1. trigonal Ca2HN [P-3m1, trigonal], neutral missing H atom, 36-atom host supercell: DFT (PBEsol) average outward displacement of the defect's nearest neighbors 0.030 Å, largest host-atom relaxation distance 0.044 Å
2. orthorhombic ordered W0.5Mo0.5O3 [Pmc21, orthorhombic], ultrathin sheet, layer number N = 1: r2SCAN meta-GGA (remark: doubtful) electron affinity (EA) 7.01 eV
3. orthorhombic ordered HfSn0.5Ge0.5O4 [Cmmm, orthorhombic]: DFT (PBE) theoretical widest band gap in the vicinity of the Fermi level 2.068 eV, theoretical highest occupied to lowest unoccupied eigenvalue gap 2.068 eV
4. trigonal BaO2Zn [P3121, trigonal]: DFT-LDA theoretical VBM–CBM gap 2.32 eV
5. tetragonal NbRu5Ti4 [P4/m, tetragonal], (101)-oriented surface, film thickness 5.6 Å: DFT (PBEsol) surface energy σ 3.04 J/m^2
6. Al3InN4 [Pmmm]: r2SCAN meta-GGA highest Γ-point phonon frequency of the simulation cell 756.9 1/cm
7. orthorhombic RuS2 [Pnnm, orthorhombic], (001)-oriented surface, film thickness 14.4 Å: r2SCAN meta-GGA average nearest-neighbor distance 2.239 Å, height difference between the highest and lowest nuclei in the film 12.61 Å, shortest interatomic contact 2.151 Å
8. 2H-AlN, S substituting for N, site fraction 1/18: DFT-LDA cell length a 3.125 Å, unit-cell parameter c 5.051 Å, average distance from the dopant site to its 4 nearest neighbors 2.244 Å, per-atom volume change ΔV/V0 3.961 %
9. trigonal ordered GaSe0.5S0.5 [P-3m1, trigonal], ultrathin sheet, layer number N = 1: r2SCAN+D3(BJ) theoretical minimum direct band gap 2.827 eV
10. rhombohedral OTl2 [R-3m, rhombohedral]: r2SCAN+rVV10 (remark: doubtful) direction-averaged hole mass mh (harmonic mean) 0.263 m₀
11. β-GaLiO2, (010)-oriented surface, film thickness 9.6 Å: HSE06@PBE theoretical minimum direct band gap 4.546 eV; vs experimental value: bulk GaLiO2 (Pna21): band gap = 5.6 eV (powder, optical band gap)
12. hexagonal CrSi2, P substituting for Si, site fraction 1/18: DFT-LDA (remark: doubtful: it includes the strain energy of another functional's geometry) substitution energy 0.78 eV
13. monoclinic S4SnTi [C2/m, monoclinic], ultrathin sheet, layer count 2: PBE+D3(BJ) average nearest-neighbor distance 2.464 Å, thickness excluding van der Waals radii 8.626 Å, mean interlayer spacing ⟨d⟩ 5.689 Å
14. HfTiSe2Te2 [P3m1]: PBE+D3(BJ) cell length a 3.680 Å, unit-cell parameter c 12.57 Å
15. lonsdaleite-type Sn, (0001)-oriented surface, H-passivated thin film, t = 18.9 Å: DFT (PBEsol) work function 4.41 eV
16. Ti5MoN6 [C2/m], (100) surface, 13.4 Å film: BLYP density of electronic states g(E) within roughly 0.2 eV on either side of the Fermi level 0.469 states/eV per atom
17. monoclinic AlAsBSb [Cm, monoclinic]: DFT (PBEsol) crystallographic density Dx 4.730 g cm⁻³, average nearest-neighbor distance 2.250 Å, cell length a 13.10 Å, unit-cell parameter b 3.833 Å, unit-cell parameter c 6.652 Å, lattice angle β of the conventional cell 99.75 degrees
18. orthorhombic HfO2 [Pca21, orthorhombic], N substituting for O (3-fold site), doped with 12.5% nitrogen: DFT (PBE) net spin magnetization integrated over the cell 1 μB, maximum local spin moment 0.859 μB
19. rock-salt LuS [Fm-3m], (110) surface, 9.4 Å film: DFT (PBEsol) work function 3.17 eV
20. rhombohedral AsGa5N2P2 [R3m, rhombohedral]: TPSS (remark: doubtful: it includes the strain energy of another functional's geometry) ΔHf -0.16 eV/atom
21. zinc-blende BP [F-43m, cubic], (110)-oriented surface, film thickness 16.0 Å: HSE06 hybrid DFT theoretical minimum direct band gap 2.340 eV; vs experimental value: BP (F-43m): smallest direct gap = 4.25 eV (film, photo- and electroreflectance)
22. chalcopyrite Ga2PAs [I-42d], (110) surface, 17.7 Å film: HSE06@PBE electron affinity (EA) 3.91 eV
23. MgCdZnO3 [P-3m1]: SevenNet-l3i5 (machine-learned potential) ΔHf -1.64 eV/atom
24. NbSSe, Br substituting for Se in a sheet, doped with 25% bromine: r2SCAN meta-GGA (remark: doubtful) work function 5.87 eV